orthorhombic OsB2 in Pmmn by SCAN -> lattice constant a 2.863 Å, lattice constant b 4.660 Å, lattice constant c 4.062 Å [measured: a = 2.872, b = 4.684, c = 4.076 Å (diffraction, on the paper's own axes)]
Os₄LaSb₁₂ in Im-3 by MS2 -> lattice constant a 9.320 Å [measured: a = 9.309 Å (filled skutterudite, powder X-ray diffraction)]
InF3 in R-3c by r²SCAN+rVV10 -> lattice constant a 5.126 Å, lattice constant c 14.723 Å [measured: a = 5.41, c = 14.377 Å (diffraction)]
α-B₆O by optB86b-vdW -> lattice constant a 5.389 Å, lattice constant c 12.298 Å [measured: a = 5.385, c = 12.32 Å (rhombohedral, alpha-boron related, hexagonal setting, powder X-ray diffraction)]
CsCl-type CsI in Pm-3m by PBE -> lattice constant a 4.666 Å [measured: a = 4.568 Å (traces of 0.01% Na, 0.05% Rb)]
Ba5In4Te4S7 in Imm2 by HSE06 -> lattice constant a 4.396 Å, lattice constant b 39.463 Å, lattice constant c 7.434 Å [measured: a = 4.376, b = 39.11, c = 7.345 Å (293 K, diffraction, on the paper's own axes)]
BiTeCl in P63mc by PBE -> lattice constant a 4.305 Å, lattice constant c 13.983 Å [measured: a = 4.241 Å]
Ni3Sn-type Al₃La in P6₃/mmc by HSEsol -> lattice constant a 6.570 Å, lattice constant c 4.662 Å [measured: a = 6.662, c = 4.609 Å (powder, X-ray diffraction)]